r2SCAN+U run on sodium nickel oxide (Na2Ni3O7) (P6_3/m) finished: calculated bandgap energy = 1.23 eV
HSE run on thorium telluride (ThTe2) (Pnma) finished: calculated bandgap energy = 0.52 eV
r²SCAN run on Li4BaCa2Si2N6 (C2/m) finished: calculated bandgap energy = 2.49 eV
HSE run on lanthanum scandium oxide (LaScO3) (R3c) finished: calculated bandgap energy = 5.98 eV; vs experiment: LaScO3 (Pnma): band gap 6.0 eV (onset of optical conductivity)
HSE run on cesium lanthanum cadmium telluride (CsLaCdTe3) (Cmcm) finished: calculated bandgap energy = 2.46 eV
HSE run on gallium molybdenum telluride (Ga3Mo4Te11) (P321) finished: calculated bandgap energy = 1.39 eV
G0W0 with spin-orbit coupling run on CdAs2O6 (P-31m) finished: calculated bandgap energy = 4.86 eV
HSE run on zinc sulfide (ZnS2) (Pa-3) finished: calculated bandgap energy = 2.50 eV; vs experiment: band gap 2.7 eV
r2SCAN+rVV10 run on Sb3(AsN2)(N3)8 (P-1) finished: calculated bandgap energy = 1.72 eV
HSE run on strontium zirconium selenide (SrZrSe3) (Pnma) finished: calculated bandgap energy = 1.50 eV
HSE run on Hf6O11F2 (P-1) finished: calculated bandgap energy = 5.90 eV
r²SCAN run on cesium lanthanum oxide (CsLaO2) (R-3m) finished: calculated bandgap energy = 3.04 eV